Simulation summary

Within r2SCAN+rVV10, trigonal CoITh (No. 164) is found to have a volume of 27.5 Å^3/atom.
monoclinic Ca2N3Nb (No. 15) was studied in r2SCAN, where its volume equals 13.7 Å^3/atom.
orthorhombic GeLa4NSn (No. 63) was studied in r2SCAN, where its volume equals 29.2 Å^3/atom.
monoclinic Li2PuSbSe4 (No. 10) was studied in r2SCAN, where its volume equals 23.9 Å^3/atom.
orthorhombic Pd8TiZn2 (No. 71) was studied in r2SCAN, where its volume equals 15.0 Å^3/atom.
Within r2SCAN, Pd6Pt2Bi (C2/m) is found to have a volume of 15.9 Å^3/atom.
Within r2SCAN+rVV10, KNaMg2Cl6 (C2/c) is found to have a volume of 27.8 Å^3/atom.
Within r2SCAN+U, cubic AgMn7O12 (No. 204) is found to have a volume of 9.9 Å^3/atom.
Within r2SCAN, cubic AlInSn (No. 216) is found to have a volume of 25.9 Å^3/atom.
tetragonal BaGeK2Se4 (No. 121) was studied in r2SCAN+rVV10, where its volume equals 29.7 Å^3/atom.
tetragonal HfIr12Sc3 (No. 123) was studied in r2SCAN, where its volume equals 15.1 Å^3/atom.
trigonal Ba3CaO9U2 (No. 164) was studied in r2SCAN+U, where its volume equals 16.8 Å^3/atom.
Y4AgAl3 (P4/mmm) was studied in r2SCAN, where its volume equals 23.6 Å^3/atom.
Within r2SCAN+rVV10, orthorhombic BaBiRhSb (No. 63) is found to have a volume of 28.3 Å^3/atom.
triclinic Mg5Zr (No. 2) was studied in r2SCAN, where its volume equals 22.3 Å^3/atom.
Within r2SCAN+U, LaCoTcO6 (P312) is found to have a volume of 12.6 Å^3/atom.
Within r2SCAN, Sr2Ca6Mg (P-6m2) is found to have a volume of 44.1 Å^3/atom.
orthorhombic As2Ba2Zn (No. 72) was studied in r2SCAN+rVV10, where its volume equals 30.2 Å^3/atom. As measured, it has a volume of 30.14 Å³/atom (200 K, diffraction).
Within r2SCAN, monoclinic MgS4Ti2 (No. 12) is found to have a volume of 18.4 Å^3/atom.
orthorhombic Cu3Y (No. 59) was studied in r2SCAN, where its volume equals 16.5 Å^3/atom.
Within r2SCAN, tetragonal IrMnSi2Sr (No. 119) is found to have a volume of 17.8 Å^3/atom.
tetragonal Al3Mn2Ni (No. 123) was studied in r2SCAN, where its volume equals 13.1 Å^3/atom.
Within r2SCAN, orthorhombic O3SnSr (No. 63) is found to have a volume of 13.2 Å^3/atom. When O3SnSr (Pnma) is measured, the volume is 13.13 Å³/atom (diffraction).
Within r2SCAN, monoclinic BaCaO3Pd (No. 12) is found to have a volume of 15.2 Å^3/atom.
Within r2SCAN, orthorhombic In5MgZr2 (No. 55) is found to have a volume of 21.8 Å^3/atom.
Within r2SCAN, hexagonal C2InNb4O (No. 187) is found to have a volume of 13.7 Å^3/atom.
Within r2SCAN+rVV10, monoclinic BeI4Sr (No. 11) is found to have a volume of 38.5 Å^3/atom.
Within r2SCAN+rVV10, orthorhombic MnNdRbTe3 (No. 63) is found to have a volume of 35.7 Å^3/atom.
tetragonal Ag3AuSc2 (No. 99) was studied in r2SCAN, where its volume equals 18.5 Å^3/atom.
Within r2SCAN, hexagonal Co2ScSn (No. 194) is found to have a volume of 15.7 Å^3/atom. Measurements on Co2ScSn (Fm-3m) find a volume of 14.81 Å³/atom (diffraction).
Within r2SCAN, tetragonal CaIr2Si2 (No. 139) is found to have a volume of 16.7 Å^3/atom.
rhombohedral Au3Pd3Y (No. 148) was studied in r2SCAN, where its volume equals 17.6 Å^3/atom.